Computed values

We ran DFT-PBE on orthorhombic GeSi$_5$ (Imm2, No. 44) and found that its lattice constant a is 3.898 Å, its lattice constant b is 11.69 Å, its lattice constant c is 5.507 Å, its density is 2.821 g/cm³, its mean distance to the nearest neighbour is 2.374 Å and its shortest distance between two atoms other than H is 2.366 Å.
When an Al substitutional on In (Al$_\text{In}$) in tetragonal InGa$_2$Sb$_3$ (I$\bar{4}$m2, No. 119) (1 in 5) is calculated with DFT (LDA), the lattice constant a is 4.356 Å, the lattice constant c is 18.59 Å, the mean distance from the doped site to its 4 nearest neighbours is 2.650 Å and the change in volume per atom is -1.087 %.
When a Sb substitutional on Ge (Sb$_\text{Ge}$) in rhombohedral GeSi$_7$ (R3m, No. 160) (1 in 4) is calculated with DFT (LDA), the lattice constant a is 3.864 Å, the mean distance from the doped site to its 4 nearest neighbours is 2.547 Å and the change in volume per atom is 1.177 %.
We ran DFT-PBEsol on TiSiN2O (Cc) and found that its lattice constant a is 9.543 Å, its lattice constant b is 5.806 Å, its lattice constant c is 5.086 Å, its density is 2.828 g/cm³, its mean distance to the nearest neighbour is 1.710 Å and its β of the conventional cell is 90.10 °.
We ran DFT-r2SCAN on monoclinic Sc$_2$InN$_3$ (C2/m, No. 12) and found that its lattice constant a is 16.72 Å, its lattice constant b is 3.231 Å, its lattice constant c is 5.594 Å and its β of the conventional cell is 109.2 °.
When hexagonal Ti$_4$InAlC$_2$ (P$\bar{6}$m2, No. 187) is calculated with DFT-PBEsol, the lattice constant a is 3.074 Å and the lattice constant c is 13.82 Å.
We ran DFT-PBEsol on beta-Ag$_2$Se and found that its lattice constant a is 4.504 Å, its lattice constant b is 6.917 Å, its lattice constant c is 7.338 Å, its density is 8.563 g/cm³, its mean distance to the nearest neighbour is 2.618 Å and its shortest distance between two atoms is 2.610 Å. In experiments on it, a = 4.336, b = 7.072, c = 7.779 Å (powder, 300 K, synchrotron XRD, on the paper's own axes) and the density is 8.24 g/cm³ (α, orthorhombic, X-ray).
We ran r²SCAN+D3(BJ) on monoclinic Sb$_3$GaSeS$_3$Te$_2$ (Cm, No. 8) and found that its lattice constant a is 18.82 Å, its lattice constant b is 3.944 Å, its lattice constant c is 7.256 Å, its density is 5.370 g/cm³, its mean distance to the nearest neighbour is 2.624 Å and its β of the conventional cell is 96.38 °.
When an Al substitutional on Ni (Al$_\text{Ni}$) in trigonal PtNi$_2$ (P$\bar{3}$m1, No. 164) (5.56% Al) is calculated with DFT-PBEsol, the lattice constant a is 2.629 Å, the lattice constant c is 6.184 Å, the mean distance from the doped site to its 12 nearest neighbours is 2.584 Å and the change in volume per atom is 0.479 %.
When tetragonal Mg$_2$SnSiN$_4$ (I$\bar{4}$, No. 82) (under +3% of biaxial strain in the (001) plane) is calculated with DFT-PBEsol, the lattice constant a is 4.852 Å and the lattice constant c is 8.400 Å.
When an As substitutional on Se (As$_\text{Se}$) (site 2 of 3) in trigonal Ti$_2$SSe$_3$ (P3m1, No. 156) (1 in 12) is calculated with PBE+D3(BJ), the lattice constant a is 3.441 Å, the lattice constant c is 11.50 Å, the mean distance from the doped site to its 3 nearest neighbours is 2.555 Å and the change in volume per atom is -1.085 %.
We ran DFT-PBEsol on Bi substituting for Hf (site 1 of 2) in Hf3ZrO8 (Pmm2) (1 in 6) and found that its lattice constant a is 3.602 Å, its lattice constant b is 7.213 Å, its lattice constant c is 5.235 Å, its mean distance from the doped site to its 4 nearest neighbours is 2.190 Å and its change in volume per atom is 3.129 %.